Computed values

Compound	Symmetry	Case	Method	Remark	Result	observed
orthorhombic lead cadmium tin telluride PbCdSnTe3	Imm2	-	LDA	without LO-TO splitting	highest phonon wavenumber at q = 0 (without LO–TO splitting) 119 cm⁻¹	-
rhombohedral In2 S1 Te1	R3m	-	PBEsol	-	lowest q = 0 optical phonon frequency ν_opt (minus sign if imaginary) 69.79 cm⁻¹	-
InAl4As4P	R3m	-	PBEsol	doubtful	ε(0) 12.3	-
cubic Sr-Zn compound Sr4Zn	Pm-3m	on the lattice of Sr4Ag	PBEsol	-	lowest q = 0 optical phonon frequency ν_opt (minus sign if imaginary) 35.47 cm⁻¹; e-ph coupling constant 0.600; electron mean free path λ (300 K) 5.903 nm	-
tetragonal lanthanum platinum magnesium nitride La2PtMgN	P4/mmm	-	PET-OMat-S (machine-learned potential)	-	Hill shear modulus 39.22 GPa; Young's modulus (Voigt–Reuss–Hill average) 101.3 GPa; C11 133.1 GPa; C12 57.38 GPa; C13 51.75 GPa; C33 143.5 GPa	-
orthorhombic barium strontium zinc oxide BaSrZn3O5	Amm2	-	LDA	-	average volume per atom 14.1 Å^3/atom	-
rhombohedral calcium lutetium tin oxide CaLu2SnO6	R3	-	MGGAC	-	me* 0.42 m_e	-
hexagonal scandium cobalt boride ScCo3B2	P6/mmm	+3% uniaxial strain along [11-20]	PBEsol	-	calculated electronic band gap 0.00 eV	-
tetragonal zinc rhodium nickel carbide ZnRh2NiC	P4/mmm	-	HSE06	-	lowest q = 0 optical phonon frequency ν_opt (minus sign if imaginary) 105.5 cm⁻¹	-
cubic Mo-Pd compound Mo3Pd	Pm-3n	-	HSE12s+SOC	-	calculated electronic band gap 0.00 eV	-
rhombohedral C1 Mg1 N2	R-3m	-1% uniaxial strain along [0001]	HSE06	-	a-axis lattice constant 3.280 Å; c-axis lattice parameter 13.96 Å; theoretical density 2.463 g/cm³; average nearest-neighbor distance 1.463 Å; min. C–1NN distance 1.220 Å; maximum first-shell C–neighbour separation r_max 1.220 Å	unstrained C1 Mg1 N2 (R-3m): a = 3.273, c = 14.128 Å (powder X-ray diffraction)
orthorhombic zinc gallium silicide ZnGa3Si4	Imm2	on the lattice of ZnGa3Al4	r²SCAN	-	density of states N(E) averaged over approximately EF ± 0.2 eV 0.363 states/eV per atom	-